Computed values

Task: estimate the DFT-r2SCAN result for AlBSe₄Zn [I4̄].
Answer: lowest zone-center optical phonon frequency (negative if imaginary) 86.57 cm^-1, mean clamped-ion dielectric constant 6.101, n_∞ (orientational average) 2.470 and birefringence n_∥ − n_⊥ relative to the optic axis 0.018

Q: What does DFT-HSE06 give for NaO₆Pb₂Ru [R3] (remark: doubtful: it relaxed to a cell whose proportions differ from the given one's by over 8%)?
A: The G_H is 35.12 GPa, the Hill-averaged Young's modulus is 91.00 GPa, the elastic stiffness coefficient c11 is 174.5 GPa, the elastic stiffness coefficient c12 is 92.11 GPa, the elastic stiffness coefficient c13 is 38.22 GPa and the elastic stiffness coefficient c33 is 73.50 GPa.

Task: estimate the DFT-PBEsol result for AuCoCu [P3m1] ((112̄0) in-plane biaxial strain of +1%).
Answer: D(E) averaged from about 0.2 eV below to about 0.2 eV above E_F 0.965 states/eV per atom, avg. Fermi velocity v_F 3.373 10⁵ m/s, DOS spin polarization near E_F -67.82 %, maximum local spin moment 1.734 μB, strain energy 2.195 meV/atom and average in-plane normal stress (+ tensile, − compressive) 2.486 GPa

Q: What does optB88-vdW give for HfS₃TeZr [P3m1] ((0001) in-plane biaxial strain of -0.75%)?
A: The D(E) averaged from about 0.2 eV below to about 0.2 eV above E_F is 0.224 states/eV per atom, the strain energy is 1.226 meV/atom and the average in-plane normal stress (+ tensile, − compressive) is -1.016 GPa.

Task: estimate the DFT-PBEsol result for Cl₆SbTl [C2/m].
Answer: density 3.570 g/cm^3, avg. NN distance r_NN 2.507 angstrom, unit-cell parameter a 9.749 angstrom, b 7.729 angstrom, lattice parameter c 8.200 angstrom and ∠(a, c) of the conventional cell 125.8 degrees

Q: What does DFT-PBEsol give for AgCl₆GeK [F4̄3m] (remark: doubtful)?
A: The harmonic mean of the directional hole effective masses is 1.332 mₑ.

Task: estimate the DFT (LDA) result for AlBrHgS [P3m1].
Answer: bulk modulus B 27 GPa

Task: estimate the DFT-HSE06 result for Al₄InSb₅ [Imm2] ((001) in-plane biaxial strain of -1.5%).
Answer: computed E_g (direct) 1.740 eV

Q: What does DD-RSH-CAM give for Ca₆SSe₅ [C2/m]?
A: The computed energy band gap is 3.76 eV.

Q: What does AM05 give for Ag₂IrLa₄Ru [Pm] (remark: doubtful: it includes the strain energy of another functional's geometry)?
A: The formation energy referenced to the P21/m phases of La₂IrAg and La₂RuAg is -0.372 meV/atom.

Q: What does DFT-r2SCAN give for Be₂CdS₄Zn [P3m1]?
A: The average volume per atom is 18.2 Å^3/atom.

Task: estimate the DFT-r2SCAN result for ScIr2Ga2 [I4/mmm] (on the lattice of LaIr2Ga2).
Answer: D(E) averaged from about 0.2 eV below to about 0.2 eV above E_F 0.471 states/eV per atom

Q: What does DFT (LDA) give for Kr [P63/mmc]?
A: The average volume per atom is 37.5 Å^3/atom.

Task: estimate the DFT-r2SCAN result for BrCa₂ClO₂Zn [I4mm].
Answer: harmonic mean of the directional hole effective masses 0.714 mₑ

Task: estimate the DFT-r2SCAN result for GaP [I4/m] (under 1 GPa).
Answer: average volume per atom 18.2 Å^3/atom
In the lab, GaP (F-43m) at ambient pressure shows a volume of 20.24 Å³/atom (diffraction).

Q: What does DFT-PBEsol give for AlAuS₂ [C2/c] ((001) in-plane biaxial strain of -1.5%) (remark: without LO-TO splitting)?
A: The highest phonon wavenumber at q = 0 (without LO–TO splitting) is 456 cm^-1.